{"compound": "ordered NiGe0.25Si0.75", "space_group": "#6", "system": "sheared by +2.4% between the [001] and [100] axes", "method": "PBEsol", "calculated band-gap energy [eV]": 0.00}
{"compound": "indium gallium aluminum nitride (In2GaAl3N6)", "space_group": "#8", "system": "(001) biaxial strain, ε = +0.75%", "method": "PBE", "calculated band-gap energy [eV]": 1.41}
{"compound": "ordered In0.25Ga0.75Te", "space_group": "#156", "system": "(0001) biaxial strain, ε = +1.6%", "method": "LDA", "calculated band-gap energy [eV]": 0.00}
{"compound": "SrSe2", "space_group": "I4/mcm", "system": "on the lattice of SrS2", "method": "LDA+SOC", "calculated band-gap energy [eV]": 0.27}
{"compound": "Pb3CdS4", "space_group": "Pmmm", "system": "+2% biaxial strain in the (001) plane, other dimensions held", "method": "PW91", "calculated band-gap energy [eV]": 0.25}
{"compound": "yttrium scandium nitride (YSc4N5)", "space_group": "#71", "system": "(001) plane strained biaxially by +3%, remaining dimensions unchanged", "method": "PBE", "remark": "doubtful: the gap is so narrow that the bands may be crossed or inverted", "calculated band-gap energy [eV]": 0.04}
{"compound": "cobalt palladium nickel germanide (CoPd2NiGe4)", "space_group": "#6", "system": "uniaxial strain ε = -1.5% along [001]", "method": "AM05", "calculated band-gap energy [eV]": 0.00}
{"compound": "Ti-Nb-Al compound Ti4Nb3Al9", "space_group": "#123", "system": "(001) plane strained biaxially by -3%, remaining dimensions unchanged", "method": "revTPSS", "calculated band-gap energy [eV]": 0.00}
{"compound": "Pd-Pt-Ga-Al compound PdPtGaAl", "space_group": "#99", "method": "PBEsol", "calculated band-gap energy [eV]": 0.00}
{"compound": "indium gallium aluminum oxide (In2GaAlO6)", "space_group": "#146", "system": "uniaxial strain ε = +2.4% along [1-100]", "method": "PBE", "calculated band-gap energy [eV]": 1.83}
{"compound": "orthorhombic perovskite SrHfO3", "space_group": "#62", "method": "BLYP", "calculated band-gap energy [eV]": 4.27, "expt.": "SrHfO3 (Pnma): band gap = 6.1 eV (film, spectroscopic ellipsometry)"}
{"compound": "GeBi2Te4", "system": "2D slab", "method": "r²SCAN", "calculated band-gap energy [eV]": 1.26}
{"compound": "ordered Sc0.5In0.5N", "space_group": "#8", "system": "sheared by +3.6% between the [001] and [010] axes", "method": "PBE", "calculated band-gap energy [eV]": 1.46}
{"compound": "Ag-Cu-Sn compound Ag2CuSn", "space_group": "#6", "system": "uniaxial strain ε = +2.4% along [010]", "method": "LDA", "calculated band-gap energy [eV]": 0.00}
{"compound": "magnesium titanium oxide (MgTiO3)", "space_group": "#99", "system": "cell parameters taken from MgHfO3", "method": "GW (G₀W₀@PBE)", "calculated band-gap energy [eV]": 4.37, "expt.": "unstrained MgTiO3 (geikielite, R-3): band gap = 3.7 eV"}
{"compound": "ordered WSe1.5Te0.5", "system": "2D slab, +1.5% in-plane uniaxial strain perpendicular to the shortest lattice vector", "method": "WC", "calculated band-gap energy [eV]": 1.33}
{"compound": "CaMgMn2Bi4", "space_group": "Pmm2", "method": "LDA", "calculated band-gap energy [eV]": 0.00}
{"compound": "P2SeS2", "system": "sheet, on the lattice of As2SeS2", "method": "PBEsol", "calculated band-gap energy [eV]": 2.11}
{"compound": "Li4Ti2SiGeO10", "space_group": "#115", "method": "PBE", "calculated band-gap energy [eV]": 3.36}
{"compound": "Zr2N", "space_group": "P42/mnm", "method": "PBEsol", "calculated band-gap energy [eV]": 0.00}
{"compound": "lutetium tantalum oxide (LuTaO4)", "space_group": "#115", "method": "GW (G₀W₀@PBE)", "remark": "doubtful", "calculated band-gap energy [eV]": 2.30}
{"compound": "Ge2Si", "space_group": "#119", "system": "(110) biaxial strain, ε = -1%", "method": "GLLB-SC", "calculated band-gap energy [eV]": 0.69}
{"compound": "potassium copper antimonide (K5CuSb2)", "space_group": "#166", "system": "(0001) biaxial strain, ε = -2.4%", "method": "PBEsol0", "calculated band-gap energy [eV]": 2.31}
{"compound": "niobium tungsten molybdenum germanide (NbWMo2Ge8)", "space_group": "#47", "system": "uniaxial strain ε = -1% along [100]", "method": "PBEsol", "calculated band-gap energy [eV]": 0.00}